DFT-r2SCAN predicts that Ta3Al (#63) has an imaginary part of the interband dielectric function averaged over 800–2500 nm of 46.7, a ⟨σ_abs⟩/V over the 700–1350 nm band for a small sphere in H₂O of 3.7 μm² per μm³ and a ⟨σ_abs⟩/V over the 400–700 nm band for a small sphere in H₂O of 11.7 μm² per μm³.
DFT-r2SCAN gives the (10-13) surface of ScHf3Zr2 (P-62m) a work function of 3.6 eV.
DFT-r2SCAN predicts that orthorhombic perovskite lanthanum gallate (100) has a γ_surf of 1.3 J/m^2.
derived from AMSET without the carriers' screening of phonons (r²SCAN's bands fitted to HSE06's, with spin-orbit coupling), and from the phonons' Boltzmann equation (r²SCAN) gives Cu2ZnSiSe2S2 (#1) (temperature: 300, bands: hse06, carriers: holes, doping: 19) a ZT_max (p-type, T = 300 K, calculated κph) of 0.0482.
r²SCAN+D4 gives HIO3 (P212121) a volumetric mass density of 4.79 g cm⁻³ and a ΔE vs. competing phases of 0 meV/atom. Measurements on it find a density of 4.63 g/cm³ (single crystal, 293 K, ultrasonic velocity).
DFT-r2SCAN predicts that PrSi2 (praseodymium disilicide) (#141) has a volumetric mass density of 5.15 g cm⁻³ and a DOS(EF) of 0.457 per eV per atom. Experimentally, it has a density of 5.64 g/cm³ (tetragonal, theoretical density).
r²SCAN+rVV10, from the optical spectrum predicts that NdNiGa2 (#65) has an intraband plasma energy ħω_p of 4.61 eV.
DFT-r2SCAN predicts that Mg3Ag6Ga (#11) has a ΔHf of -0.1 eV per atom.
r²SCAN+U predicts that FeV3(PO4)6 (#146) has a mean atomic volume of 13 A^3/atom.
DFT-HSE06 gives Zn5In2S8 (I-4m2) a calculated Eg^dir of 2.63 eV and a calculated fundamental gap including spin–orbit effects of 2.62 eV. Measurements on Zn5In2S8 (P3m1) find a band gap of 2.88 eV (powder, diffuse reflectance).
DFT-r2SCAN gives Mg6Au (101) (#63) a work function of 3.5 eV.
r²SCAN+rVV10 predicts that the (0001) facet of Sb2Te3 (antimony(III) telluride) (#166) has an ionization energy of 4.9 eV.